Computed values

tetragonal zinc phosphide, -2% biaxial strain in the (001) plane / GW (G0W0 from r2SCAN) / calculated smallest direct gap: 0.856 eV [expt.: unstrained Zn3P2 (tetragonal, P42/nmc): band gap = 1.5 eV (direct)]
zircon-type ScVO4 [I41/amd], -3.6% uniaxial strain along [001] / r2SCANh / calculated smallest direct gap: 4.093 eV / median optical excitation energy: 7.998 eV [expt.: unstrained ScVO4 (I41/amd): optical gap = 3.49 eV (77 K, lowest band of the luminescence excitation spectrum)]
carbon dioxide [Pbcn] / vdW-DF3-opt2 / calculated smallest direct gap: 6.373 eV
TeI [P-1] / LDA / calculated smallest direct gap: 0.820 eV [expt.: TeI (α, P-1): optical gap = 1.32 eV (optical)]
Al1 Co1 Ru1 Zr1 [F-43m] / HSEsol (remark: doubtful) / calculated smallest direct gap: 0.671 eV
Y3Al3In2N8 [P2/m] / DD-RSH-CAM / calculated smallest direct gap: 3.189 eV
cesium hexafluoroscandate [Fm-3m] / PBE0 / calculated smallest direct gap: 9.094 eV
Pb3CdSe4 [Amm2] / M08-SO / calculated smallest direct gap: 2.874 eV / median optical excitation energy: 5.216 eV
davemaoite (calcium metasilicate) [Pm-3m] / DD-RSH-CAM / calculated smallest direct gap: 8.827 eV
Bi1 Sb1 Te3, two-dimensional (2D) nanosheet / HSEsol / calculated smallest direct gap: 1.392 eV
Ca1 N6 [Fddd], -3.6% biaxial strain in the (100) plane, other dimensions held / SCAN / calculated smallest direct gap: 3.795 eV
CaAg2S2 [P-3m1], at 20 GPa / GW (G0W0 from HSE06) / calculated smallest direct gap: 2.367 eV / median optical excitation energy: 6.921 eV
Al3 As2 In1 P2 [P3m1], -1.5% uniaxial strain along [11-20], other dimensions held / DD-PBE0 / calculated smallest direct gap: 2.275 eV
Cd3 Mg1 Se4 [R3m] / HSE06 / calculated smallest direct gap: 1.809 eV / reciprocal of the direction-averaged inverse hole effective mass: 0.342 m₀ / Voigt–Reuss–Hill shear modulus: 16.72 GPa / modulus of elasticity (Hill average): 45.12 GPa / elastic stiffness constant C<sub>11</sub>: 77.28 GPa / elastic stiffness constant C<sub>12</sub>: 38.74 GPa
Al3 As7 Ga4 [R3] / PBEsol0 / calculated smallest direct gap: 2.518 eV
C<sub>10</sub>H<sub>8</sub>Br<sub>2</sub>Fe [P2<sub>1</sub>], at 3 GPa / HSE06+D3(BJ) / calculated smallest direct gap: 4.947 eV
As2 Ca1 Ge1 [I-42d] / PBEsol / calculated smallest direct gap: 0.578 eV
Hg2Cd4S2Te3Se [Cm] / HSE06 / calculated smallest direct gap: 0.433 eV
PbSnTeSe [Pmm2] / HSE06 / calculated smallest direct gap: 0.269 eV
Al2 As7 Ga5 In1 Sb1 [Pm], -1% uniaxial strain along [001] / HSEsol / calculated smallest direct gap: 0.405 eV
Lu1 O1 Si1 [R-3m], +1.12% shear strain between [11-20] and [1-100] / B3LYP / calculated smallest direct gap: 2.133 eV / strain-induced change in total energy: 0.459 meV/atom / σ<sub>shear</sub>: 0.781 GPa
Mo1 O12 W3 [Pmm2], +1% biaxial strain in the (010) plane, other dimensions held / HSE06@PBE / calculated smallest direct gap: 1.982 eV
SrPb2Te3 [P-3m1] / HSE12 / calculated smallest direct gap: 1.880 eV / reciprocal of the direction-averaged inverse hole effective mass: 0.260 m₀ / Voigt–Reuss–Hill shear modulus: 24.01 GPa / modulus of elasticity (Hill average): 60.01 GPa / elastic stiffness constant C<sub>11</sub>: 69.81 GPa / elastic stiffness constant C<sub>12</sub>: 19.03 GPa
Ca2 Ge1 Si1 Sr2 [P-4m2], at 4.5 GPa / PBEsol / calculated smallest direct gap: 0.147 eV